We ran GGA-PBEsol on MgSnN₂ (magnesium tin nitride) (R3m) (under biaxial strain of +3% in the (112̄0) plane, other dimensions fixed) and found that its strain energy Es is 20.72 meV/atom and its average in-plane stress (σxx + σyy)/2 (tensile > 0) is 7.545 GPa. When Cd₃GaN (Pm3̄m) is calculated with GGA-PBE, the N(E) within ~0.2 eV of EF is 0.614 states/eV per atom. We ran r²SCAN+SOC on Ta₃Nb₂VN₆ (P3) (remark: doubtful: it includes the strain energy of another functional's geometry) and found that its E_f is -1.30 eV per atom. When Na₅H₇Se₄O₁₈ (P1̄) ((010) biaxial strain, ε = -1.2%) is calculated with GGA-PBEsol, the volume is 11.7 Å^3/atom. Experimentally, unstrained Na5H7Se4O18 (P-1) has a volume of 11.94 Å³/atom (diffraction). When Ag2CuGe (P3m1) (at 5 GPa) is calculated with GGA-PBE (remark: doubtful: the k-mesh, or the interpolation on it, may be too coarse), the N(E) within ~0.2 eV of EF is 0.325 states/eV per atom and the average electron speed at the Fermi level is 9.069 10⁵ m/s. When Ag₅Cl₃I₂ (Immm) ((001) biaxial strain, ε = +3%) is calculated with HSE06@PBE, the theoretical energy band gap is 1.77 eV. We ran GGA-PBE on Cu₂OSe (P4̄m2) (remark: without LO-TO splitting) and found that its maximum zone-center phonon frequency (no LO-TO splitting) is 429 cm⁻¹. When Hf2W (Cmmm) (-1.2% uniaxial strain along [010]) is calculated with GGA-PBEsol, the theoretical energy band gap is 0.00 eV. We ran PET-OMAD-S (machine-learned potential) on Zr3CN (R3m) and found that its volume is 14.7 Å^3/atom. We ran GGA-PBE on RuPtGeSi (P2₁) ((010) biaxial strain, ε = -1.5%) and found that its distance from Pt to its farthest first-shell neighbor is 3.059 Å and its strain along the (010) plane normal is 1.945 %. When SnSiO4 (Pmma) is calculated with SevenNet-0 (machine-learned potential), the E_f is -2.00 eV per atom. When a sheet of BP is calculated with GGA-PBE, the VBM depth below vacuum is 5.23 eV. We ran GGA-PBE on PtPd₅Ge₂Si (Pm) (uniaxial [100] strain of +1%) and found that its N(E) within ~0.2 eV of EF is 0.222 states/eV per atom, its strain energy Es is 0.346 meV/atom and its uniaxial normal stress (compression negative) is 0.711 GPa. When Pb2Nb2O7 (Fd-3m) (-1.6% biaxial strain in the (001) plane) is calculated with GGA-PBE, the density is 7.637 g/cm^3, the mean nearest-neighbour distance is 2.091 Å, the minimum distance from Nb to its nearest neighbors is 1.992 Å, the distance from Nb to its farthest first-shell neighbor is 2.014 Å and the strain along the (001) plane normal is 1.414 %. We ran GGA-PBE on MnFeCo₂ (P2/m) (uniaxial [100] strain of +2%) and found that its average electron speed at the Fermi level is 2.733 10⁵ m/s, its spin polarization around the Fermi energy is -7.71 %, its maximum atom-resolved spin moment is 2.696 μ_B, its strain energy Es is 3.411 meV/atom and its uniaxial normal stress (compression negative) is 4.658 GPa. When Li₄TiO₄ (lithium orthotitanate) (Cmcm) (uniaxial [001] strain of -0.5%) is calculated with HSE03, the theoretical minimum direct band gap is 6.137 eV. When V₄AlTe₈ (F4̄3m) is calculated with r²SCAN, the magnetization M is 0.53 μ_B/atom. When HP-clinoenstatite magnesium metasilicate is calculated with GGA-PBEsol, the E_f is -2.91 eV per atom. In experiments on MgSiO3 (enstatite, Pbca), the formation enthalpy is -1549 kJ/mol (298 K). When Cr₃MnSe₄ (P2/m) is calculated with DFT-LDA (remark: not the ground state), the magnetization M is 1.69 μ_B/atom. We ran GGA-PBEsol on Ti₂TaCo₃ (Cm) (uniaxial [001] strain of -1.6%) and found that its volume is 13.1 Å^3/atom. We ran GGA-PBEsol on WSiC2 (P3m1) (remark: doubtful: it includes the strain energy of another functional's geometry) and found that its E_f is 0.31 eV per atom. When TaNb2VO10 (Pm) (+2% uniaxial strain along [010]) is calculated with PET-MAD-S 1.6 (machine-learned potential), the strain energy Es is 3.147 meV/atom and the uniaxial normal stress (compression negative) is 3.810 GPa. When In₂SSeTe (R3m) is calculated with optB88-vdW, the volume is 27.7 Å^3/atom. We ran MACE-MPA-0 (machine-learned potential) on Sr₂TiSnO₆ (P4/mmm) and found that its volume is 13.0 Å^3/atom. When Mg₂AgCd (Fm3̄m) (at p = 4 GPa) is calculated with WC, the lowest q = 0 optical phonon frequency ν_opt (minus sign if imaginary) is 98.66 cm⁻¹. When 4H-silicon carbide (P6₃mc) is calculated with GGA-PBEsol (remark: without LO-TO splitting), the maximum zone-center phonon frequency (no LO-TO splitting) is 908 cm⁻¹. As measured, SiC (3-layer polytype, F-43m) has a highest zone-centre phonon of 795 cm⁻¹ (Raman). We ran PET-MAD-S 1.6 (machine-learned potential) on cubic Ca₃AsI₃ (Pm3̄m) and found that its bulk modulus K is 31 GPa. We ran GGA-PBE on FeNiB₂ (I4̄m2) and found that its volume is 8.0 Å^3/atom. We ran GGA-PBE on CuCo₅O₈ (F4̄3m) (remark: doubtful) and found that its N(E) within ~0.4 eV of EF is 0.438 states/eV per atom and its spin polarization around the Fermi energy is -29.70 %. We ran PW91 on wurtzite magnesium sulfide and found that its theoretical minimum direct band gap is 3.387 eV. We ran r²SCAN+D4 on α-quartz SiO2 (P3121) and found that its total-energy difference E − E_P41212 is -14.41 meV/atom. When Zn₇S₄Se₃ (R3m) (ordered R3m structure with 29% unlike-atom pairs) is calculated with GGA-PBE, the volume is 21.5 Å^3/atom.